DFT results

We ran DFT-PBEsol on AlAsIn₃P₃ (Aem2) (uniaxial strain ε = -1% along [010]) and found that its cell volume per atom is 24.5 Å³ per atom.

Measurements on unstrained Si (Fd-3m) find a volume of 20.02 Å³/atom (diffraction). When open-framework silicon (Si24) (uniaxial strain ε = -2.4% along [010]) is calculated with Tersoff (force field), the cell volume per atom is 21.8 Å³ per atom.

When CdO₂Sn (Aem2) (lattice fixed to that of SnGeO₂) is calculated with rev-vdW-DF2, the hole conductivity effective mass (directional harmonic mean) is 0.935 m₀.

When Lu2Ni12P7 (P-6) is calculated with PW91, the theoretical band gap is 0.00 eV.

When CuRb₅Se₃ (P6̄2m) is calculated with DFT-PBE, the average electron effective mass is 0.23 m₀.

When ordered HfS₁.₂₅Se₀.₇₅ (Cm) is calculated with DFT-PBEsol, the density is 6.690 g/cm^3, the mean nearest-neighbor separation is 2.556 Å, the unit cell dimension a is 12.60 Å, the b is 7.295 Å, the unit cell dimension c is 7.331 Å and the conventional-cell β is 125.0 degrees.

Experimentally, Fe2Ni (alloy, Fm-3m) has a bulk modulus of 101.6 GPa (298 K, adiabatic). We ran MEAM (force field) on Fe2Ni (Cmcm) (remark: doubtful: it relaxed to a cell whose proportions differ from the given one's by over 8%) and found that its B0 is 172 GPa.

When AlCoNi (P3m1) is calculated with DFT-PBE, the magnetization M is 0.46 Bohr magnetons per atom.